First-principles data

sulvanite-type copper tantalum telluride
functional: PET-OMAD-S (machine-learned potential)
formation energy from the elements: -0.20 eV/atom

TiMoP (Pmn21, no. 31)
functional: PBEsol
first-shell Ti bond distance (max.): 2.755 Å

MnFe2Co4Ni5 (Pmmm, no. 47)
functional: PET-OMat-S (machine-learned potential)
formation energy from the elements: -0.04 eV/atom

Ba2LaRuO6 (R-3, no. 148)
functional: MACE-MPA-0 (machine-learned potential)
cell volume per atom: 16.1 Å³ per atom
observed: Ba2LaRuO6 (P-1): volume = 15.59 Å³/atom (diffraction)

Ru3Al (Fm-3m, no. 225), in the unit cell of Cu3Al
functional: LDA
min. optical phonon freq. at Γ (imag. as negative): 280.5 cm⁻¹

Fe3PdN (Pm-3m, no. 221), in the unit cell of Fe3NiN
functional: PBE
DOS within ~0.2 eV of EF: 0.872 states/eV per atom
spin polarization around the Fermi energy: -55.03 %
maximum site-projected spin moment: 2.482 μ_B
direction-averaged Drude plasma frequency: 4.187 eV
⟨ρλ⟩ (orientational average): 9.910 10⁻¹⁶ Ω m²

TaNb3As2P2 (Cm, no. 8), biaxial ε∥ = -2%, (001) plane
functional: PBEsol
cell volume per atom: 16.0 Å³ per atom

WO3 (Pm-3m), -0.5% biaxial strain in the (001) plane
functional: PET-OMAD-S (machine-learned potential)
min. optical phonon freq. at Γ (imag. as negative): -207.8 cm⁻¹

Zn4S3Se (R3m, no. 160)
functional: PBE
average electron effective mass: 0.15 m_e

lithium cobaltate (LiCoO2) (P4/mmm, no. 123)
functional: PBE
mean carrier speed at the Fermi energy: 2.961 10⁵ m/s
spin polarization around the Fermi energy: -52.27 %
maximum site-projected spin moment: 1.902 μ_B
relative energy vs. the R-3m polymorph: 238.2 meV/atom

β-MnNi, under biaxial strain of +2.4% in the (110) plane, other dimensions fixed
functional: PBE
remark: not the ground state
magnetic moment: 0.00 μB per atom

LaBiAl2O6 (R32, no. 155)
functional: PBEsol
min. optical phonon freq. at Γ (imag. as negative): -83.78 cm⁻¹

Sr2ZrTiO6 (P4/mmm, no. 123)
functional: MACE-MPA-0 (machine-learned potential)
min. optical phonon freq. at Γ (imag. as negative): -262.7 cm⁻¹

K2NbCl3Br3 (R3m, no. 160)
functional: MACE-MPA-0 (machine-learned potential)
min. optical phonon freq. at Γ (imag. as negative): -27.97 cm⁻¹

GeZrO4 (P-4m2, no. 115)
functional: PBEsol
min. optical phonon freq. at Γ (imag. as negative): -79.22 cm⁻¹

CoPtAl2 (P4/mmm), +1% biaxial strain in the (001) plane
functional: RPBE
DOS within ~0.2 eV of EF: 0.325 states/eV per atom
mean carrier speed at the Fermi energy: 6.881 10⁵ m/s
spin polarization around the Fermi energy: 28.46 %
maximum site-projected spin moment: 0.766 μ_B

CdTeMoO6 (P-421m, no. 113), biaxial ε∥ = -2.4%, (001) plane
functional: rev-vdW-DF2
cell parameter a: 5.174 Å
cell parameter along the c axis: 9.222 Å
D_calc: 5.812 g/cm³
average nearest-neighbor distance: 1.877 Å
minimum first-shell coordination distance d_min of Mo: 1.732 Å
first-shell Mo bond distance (max.): 1.854 Å
observed: unstrained CdTeMoO6 (tetragonal, P-421m): a = 5.284 Å, density = 5.59 g/cm³ (directly measured density)

Ti2WSi2Ge4 (C2), +2.4% uniaxial strain along [010], other dimensions held
functional: PBEsol
DOS within ~0.2 eV of EF: 0.313 states/eV per atom
strain energy: 7.514 meV/atom
applied uniaxial stress (σ > 0 for tension): 6.725 GPa

BiAlO3 (I4/mcm, no. 140)
functional: LDA
remark: doubtful: it includes the strain energy of another functional's geometry
formation energy from the elements: -2.40 eV/atom

lead(II) selenide (PbSe) (Cmcm, no. 63)
functional: vdW-DF-cx
calculated direct band gap: 0.735 eV
observed: PbSe (rocksalt, Fm-3m): smallest direct gap = 0.29 eV (300 K, direct)

Ga3AlO6 (Cm, no. 8), uniaxial [010] strain of -2.4%
functional: HSE06@PBE
calculated direct band gap: 4.410 eV
observed: Al0.5Ga1.5O3 (alloy, monoclinic beta, C2/m): band gap = 5.15 eV (film, XPS energy loss onset)

LiCrAsCl (P3m1)
functional: PBEsol+U
maximum site-projected spin moment: 3.717 μ_B

face-centered cubic nickel
functional: revPBE
magnetic moment: 0.62 μB per atom
observed: saturation moment per atom = 0.605 μB (absolute saturation)

KNbH3 (Pm-3m, no. 221), biaxial ε∥ = +1%, (111) plane
functional: PBEsol
remark: without LO-TO splitting
highest phonon wavenumber at q = 0 (without LO–TO splitting): 1396 cm⁻¹